DFT results

When SnCSi$_6$ (space group R3m, #160) is calculated with PET-OMat-S (machine-learned potential), the volume is 19.0 Å³ per atom.

We ran DFT-PBEsol on trigonal tellurium and found that its volume is 31.7 Å³ per atom. In the lab, Te (P3121) shows a volume of 33.77 Å³/atom (diffraction).

We ran DFT-PBE on ilmenite-type zinc metastannate and found that its volume is 11.8 Å³ per atom.

When sinoite (disilicon dinitride oxide) is calculated with DFT-r2SCAN, the volume is 11.9 Å³ per atom. When it is measured, the volume is 11.76 Å³/atom (diffraction).

We ran DFT-r2SCAN on Mg2AgAu (space group P4/mmm) and found that its volume is 17.7 Å³ per atom.

We ran MACE-MPA-0 (machine-learned potential) on TaHfSi (space group Fmmm, #69) and found that its volume is 17.3 Å³ per atom.

We ran MACE-MPA-0 (machine-learned potential) on WTiO4 (space group P2/c) (remark: doubtful: it relaxed to a cell whose proportions differ from the given one's by over 8%) and found that its volume is 11.4 Å³ per atom.

When RuIn3 (space group P42/mnm) is calculated with DFT-PBEsol, the volume is 22.0 Å³ per atom.

We ran DFT-PBE on In3AsP2 (space group P4mm) and found that its volume is 22.9 Å³ per atom.

When B$_2$AsSb (space group P$\bar{4}$m2, #115) is calculated with DFT-PBE, the volume is 16.0 Å³ per atom.

When rutile-type molybdenum dioxide is calculated with DFT (LDA), the volume is 10.5 Å³ per atom. Measurements on it find a volume of 11.02 Å³/atom (diffraction).

We ran DFT-PBEsol on 1T-nickel ditelluride (space group P$\bar{3}$m1, #164) and found that its volume is 21.8 Å³ per atom. Experiment gives it a volume of 22.94 Å³/atom (diffraction).

When MgGeTiSnO$_6$ (space group R3, #146) is calculated with DFT-r2SCAN, the volume is 11.8 Å³ per atom.

We ran MACE-MPA-0 (machine-learned potential) on Al$_4$BiLa$_3$O$_{12}$ (space group Im$\bar{3}$m, #229) and found that its volume is 11.1 Å³ per atom.

When InTlF$_6$ (space group R$\bar{3}$, #148) is calculated with MACE-MPA-0 (machine-learned potential), the volume is 16.9 Å³ per atom.

We ran DFT-r2SCAN on tetragonal calcium titanate and found that its volume is 11.2 Å³ per atom. In the lab, it shows a volume of 11.76 Å³/atom (298 K, diffraction).